First-principles data

| Formula | Symmetry | Case | Method | Remark | Result | experimental value |
|---|---|---|---|---|---|---|
| zinc-blende GaP | F-43m | - | SCAN | - | mean atomic volume 20.3 Å³/atom | volume = 20.24 Å³/atom (diffraction) |
| InBP2 | P3m1 | - | DFT (PBEsol) | without LO-TO splitting | highest optical phonon frequency at Γ 700 cm⁻¹ | - |
| B2NP | P3m1 | 3 GPa | DFT (PBEsol) | without LO-TO splitting | highest optical phonon frequency at Γ 974 cm⁻¹ | - |
| rock-salt RbF | Fm-3m | - | DFT (PBE) | - | computed band-gap energy 5.51 eV | band gap = 10.3 eV (rock salt, mostly low-temperature values) |
| calcite-type ZnCO3 | - | - | DFT (r2SCAN) | - | computed band-gap energy 4.34 eV | - |
| AlBP2 | P-4m2 | -0.75% (110) biaxial strain | DFT (PBEsol) | - | lattice strain Δd/d_0 of the (110) planes 0.681 % | - |
| AlScYN3 | P3m1 | - | PBE0 | - | computed band-gap energy 2.03 eV | - |
| ZnAg2Zr | Fm-3m | - | PET-OMAD-S (machine-learned potential) | - | incompressibility 116 GPa | - |
| BeSTe4 | I-4 | - | hybrid DFT (HSE06) | - | computed band-gap energy 0.00 eV | - |
| Lu | P6_3/mmc | - | DFT (r2SCAN) | - | room-temperature resistivity 51.2 uOhm cm | resistivity = 56 μΩ cm |
| CdI2-type ZnH2O2 | - | - | PET-MAD-S 1.6+D3(BJ) (machine-learned potential) | - | mean atomic volume 7.9 Å³/atom | ZnH2O2 (P212121): volume = 10.69 Å³/atom (diffraction) |
| AuCuIn | F-43m | - | PET-MAD-S 1.6 (machine-learned potential) | - | C11 88.26 GPa; C12 90.06 GPa; C44 -3.82 GPa | - |
| BaLiAs | P-6m2 | 0.5 GPa | LDA (VWN) | - | computed min. direct gap 0.490 eV | - |
| rock-salt TiN | - | under uniaxial strain of -3.6% in the [110] direction, other dimensions fixed | DFT (PBEsol) | - | room-temperature resistivity 12.1 uOhm cm | unstrained TiN (face-centred cubic, Fm-3m): resistivity = 21.7 μΩ cm |
| BiLi6Sb | Pmmn | (2+2) SL | DFT (PBEsol) | - | mean atomic volume 17.9 Å³/atom | - |
| BeO | P4_2/mnm | shear strain of +1.5% between the [100] and [001] directions | PBEsol on HSE06 bands+SOC | - | isotropically averaged electron mobility μ_e at 300 K 443.6 cm2/V·s | - |
| ZrHfCN | P3m1 | - | DFT (PBEsol) | - | computed band-gap energy 0.00 eV | - |
| CuBa2O2Cl | R-3m | - | DFT (PBEsol) | - | incompressibility 48 GPa | - |
| vacancy-ordered double perovskite Cs2TeI6 | - | 0.5 GPa | DFT (PBEsol) | - | mean atomic volume 41.9 Å³/atom | - |
| AlRu3 | Fm-3m | in the unit cell of Cu3Al | DFT (PBEsol) | - | total magnetic moment per atom 0.00 μ_B/atom | - |
| hexagonal close-packed Ti | - | -1.2% (0001) biaxial strain | GFN1-xTB (tight binding) | without LO-TO splitting | highest optical phonon frequency at Γ 306 cm⁻¹ | - |
| KNO3 | R3m | - | HSE06@PBE | - | computed min. direct gap 5.173 eV | - |
| Zn3CdSe4 | P-43m | - | MS2 | doubtful: it includes the strain energy of another functional's geometry | energy of mixing ΔE_mix (reference states: ZnSe and CdSe, both in space group F-43m) 13.39 meV/atom | - |
| hexagonal NbB2 | - | (11-20) in-plane biaxial strain of +2%, no out-of-plane cell relaxation | PBE+SOC | - | D(E) averaged from about 0.2 eV below to about 0.2 eV above E_F 0.366 states/eV per atom; mean Fermi speed 7.796 10⁵ m/s | - |